Compound & Symmetry & Case & Method & Remark & Result & experimental value \\
\hline
C2H3AgClN & P21/m & at 4.5 GPa & HSE06+D3(BJ) & - & average volume per atom 11 A^3/atom & - \\
ordered Mg$_{0.25}$Cd$_{0.75}$Se & Pmm2, #25 & - & MN15-L & - & theoretical direct band gap 1.630 eV & - \\
Ge5SSe3Te & R3m & -0.5% biaxial strain in the (0001) plane & r2SCAN+SOC & - & theoretical direct band gap 0.734 eV & - \\
ReAl$_{5}$ & Amm2, #38 & - & hybrid DFT (HSE06) & - & frequency of the highest optical mode at Γ in the computed cell 447.8 cm⁻¹ & - \\
Rh$_{3}$PtAl$_{4}$ & Pmmm, #47 & at 1.5 GPa & DFT-PBEsol & - & lowest Γ-point phonon frequency excluding acoustic modes (imaginary reported as negative) 97.67 cm⁻¹ & - \\
ordered LiIn$_{0.5}$Ga$_{0.5}$S$_{1.5}$Se$_{0.5}$ & P1, #1 & - & hybrid DFT (HSE06) & - & theoretical bandgap energy 3.4 eV & - \\
GeBi2Te4 & R3m & - & DFT (LDA) & - & c$_{33}$ 49.29 GPa; c$_{44}$ 11.83 GPa; Poisson's ratio (Hill) 0.295 & - \\
LiLuSTe & P3m1, #156 & - & MACE-MPA-0 (machine-learned potential) & - & average volume per atom 26 A^3/atom & - \\
ordered Ba$_{0.5}$Ca$_{0.5}$BiO$_{2}$I & Amm2, #38 & +3% biaxial strain in the (001) plane, other dimensions held & DFT (r2SCAN) & - & strain energy per atom 16.47 meV/atom; average in-plane normal stress (+ tensile, − compressive) 3.475 GPa & - \\
Mg$_{3}$Cd$_{4}$S$_{5}$Se$_{2}$ & R3m, #160 & on the lattice of Mg3Zn4S5Se2 & DFT-PBEsol & without LO-TO splitting & highest Γ-point phonon frequency 456 cm⁻¹ & - \\
KB$_{3}$S$_{5}$ & P1, #1 & - & BEEF-vdW & without LO-TO splitting & highest Γ-point phonon frequency 946 cm⁻¹ & - \\
BaMg$_{2}$O$_{3}$ & Immm, #71 & at 8 GPa & DD-r2SCANH & - & theoretical direct band gap 6.476 eV & - \\
trigonal Se & - & +4.5% biaxial strain in the (0001) plane & PET-OMat-S+D3(BJ) (machine-learned potential) & - & average volume per atom 27 A^3/atom & unstrained Se (P3121): volume 26.10 Å³/atom (diffraction) \\
layered hexagonal MgMoN$_{2}$ & - & -1.5% biaxial strain in the (10-10) plane & SevenNet-0 (machine-learned potential) & - & average volume per atom 10 A^3/atom & unstrained MgMoN2 (P63/mmc): volume 9.68 Å³/atom (298 K, diffraction) \\
PdNiSb & F$\bar{4}$3m, #216 & on the lattice of AuNiSb & DFT-PBEsol & - & theoretical bandgap energy 0.0 eV & - \\
K3NaTe2 & P-4m2 & - & DFT-PBEsol & - & incompressibility 15 GPa & - \\
SnTi$_{2}$Se$_{6}$ & R$\bar{3}$, #148 & - & r2SCAN+D3(BJ) & - & a 6.346 Å; c-axis lattice parameter 18.25 Å; theoretical density 5.388 g cm⁻³; mean NN distance 2.576 Å & - \\
ZrMoC$_{2}$ & P6$_{3}$/mmc, #194 & - & DFT (r2SCAN) & - & enthalpy of formation -0.6 eV/atom & - \\
NaLi2BiBr6 & R-3 & +2.25% biaxial strain in the (0001) plane & DFT (r2SCAN) & - & static relative permittivity 14 & - \\
LaInTe$_{2}$ & R3m, #160 & +1% uniaxial strain along [11-20] & DFT (r2SCAN) & - & strain energy per atom 0.370 meV/atom; σ (uniaxial, tension positive) 0.308 GPa & - \\
V$_{2}$MoRu & Fm$\bar{3}$m, #225 & - & DFT (r2SCAN) & - & enthalpy of formation -0.3 eV/atom & - \\
Al5P4Sb & I-4 & - & GFN1-xTB (tight binding) & - & average volume per atom 22 A^3/atom & - \\
Ti4ZnInP2 & P-6m2 & - & DFT-PBEsol & - & enthalpy of formation -0.7 eV/atom & - \\
K$_{2}$GaF$_{5}$ & P4/mmm, #123 & - & PET-MAD-S 1.6 (machine-learned potential) & - & G$_{Hill}$ 13.63 GPa; isotropic Young's modulus in the Voigt–Reuss–Hill (VRH) scheme 35.28 GPa; c$_{11}$ 46.75 GPa; c$_{12}$ 4.26 GPa; c$_{13}$ 16.77 GPa; c$_{33}$ 122.0 GPa & - \\